{"formula": "cubic potassium fluoride (KF)", "sg": "Fm-3m, No. 225", "case": "(111) plane strained biaxially by -0.8%", "xc": "PET-OMAD-S (machine-learned potential)", "mean atomic volume [Å³ per atom]": 18.5, "measured": "unstrained KF (Fm-3m): volume 19.11 Å³/atom (diffraction)"}
{"formula": "Si4C3Ge", "sg": "Pmm2", "xc": "r²SCAN", "mean atomic volume [Å³ per atom]": 12.3}
{"formula": "orthorhombic molybdenum diboride (MoB2)", "sg": "Pmmn, No. 59", "xc": "r²SCAN+SOC", "mean atomic volume [Å³ per atom]": 9.5, "measured": "MoB2 (P6/mmm): volume 8.27 Å³/atom (diffraction)"}
{"formula": "tetragonal BaAuCdGe2", "sg": "I-4m2, No. 119", "xc": "LAK", "mean atomic volume [Å³ per atom]": 25.3}
{"formula": "BeCd4Te5", "sg": "I-4", "case": "at 2 GPa", "xc": "PET-OMAD-S (machine-learned potential)", "mean atomic volume [Å³ per atom]": 30.0}
{"formula": "hexagonal Sc2Pb", "sg": "P6_3/mmc, No. 194", "xc": "r²SCAN", "mean atomic volume [Å³ per atom]": 23.4}
{"formula": "Cd6S5Se", "sg": "Pmm2", "xc": "PBEsol+U", "mean atomic volume [Å³ per atom]": 25.3}
{"formula": "cubic W3Ti", "sg": "Pm-3n, No. 223", "xc": "PET-OMAD-S (machine-learned potential)", "mean atomic volume [Å³ per atom]": 15.8}
{"formula": "Sr2Ag", "sg": "Pnnm", "case": "at 4 GPa", "xc": "GGA-PBEsol", "mean atomic volume [Å³ per atom]": 35.3}
{"formula": "rhombohedral BaRuPb2O6", "sg": "R-3, No. 148", "xc": "SevenNet-l3i5 (machine-learned potential)", "mean atomic volume [Å³ per atom]": 16.8}
{"formula": "In4N2PSb", "sg": "Cm", "xc": "GGA-PBEsol", "mean atomic volume [Å³ per atom]": 21.8}
{"formula": "monoclinic La2AlNiO6", "sg": "C2/m, No. 12", "xc": "HSE06", "mean atomic volume [Å³ per atom]": 11.1}
{"formula": "rhombohedral CaTlSCl", "sg": "R3m, No. 160", "xc": "r²SCAN+rVV10", "mean atomic volume [Å³ per atom]": 27.5}
{"formula": "tetragonal PdAuCu", "sg": "I4mm, No. 107", "xc": "SevenNet-l3i5 (machine-learned potential)", "mean atomic volume [Å³ per atom]": 15.0}
{"formula": "monoclinic In2GeBr2I2", "sg": "C2/m, No. 12", "xc": "SevenNet-l3i5 (machine-learned potential)", "mean atomic volume [Å³ per atom]": 37.3}
{"formula": "Yb4Sb2O", "sg": "I4/mmm", "xc": "MACE-MPA-0 (machine-learned potential)", "mean atomic volume [Å³ per atom]": 24.9}
{"formula": "defect chalcopyrite manganese gallium sulfide", "xc": "GGA-PBEsol", "mean atomic volume [Å³ per atom]": 21.0, "measured": "MnGa2S4 (C2/c): volume 20.77 Å³/atom (diffraction)"}
{"formula": "tetragonal Al3NP2", "sg": "P-4m2, No. 115", "case": "uniaxially strained by +1.5% along [001]", "xc": "r²SCAN", "mean atomic volume [Å³ per atom]": 16.5}
{"formula": "tetragonal SrPt2ZnCd", "sg": "I-4m2, No. 119", "xc": "LDA", "mean atomic volume [Å³ per atom]": 20.1}
{"formula": "orthorhombic PdSi2", "sg": "Pnnm, No. 58", "xc": "r²SCAN", "mean atomic volume [Å³ per atom]": 15.8}
{"formula": "rhombohedral Sc2Ag2C", "sg": "R-3m, No. 166", "xc": "PET-OMat-S (machine-learned potential)", "mean atomic volume [Å³ per atom]": 17.7}
{"formula": "tetragonal Nb3Au", "sg": "P4/mmm, No. 123", "xc": "SevenNet-0 (machine-learned potential)", "remark": "doubtful: it relaxed to a cell whose proportions differ from the given one's by over 8%", "mean atomic volume [Å³ per atom]": 18.4, "measured": "Nb3Au (Pm-3n): volume 17.66 Å³/atom (diffraction)"}
{"formula": "rhombohedral BaCuZnSn", "sg": "R3m, No. 160", "xc": "r²SCAN", "mean atomic volume [Å³ per atom]": 26.1}
{"formula": "tetragonal Ti2ZrZn3", "sg": "P4/mmm, No. 123", "xc": "r²SCAN+SOC", "mean atomic volume [Å³ per atom]": 16.2}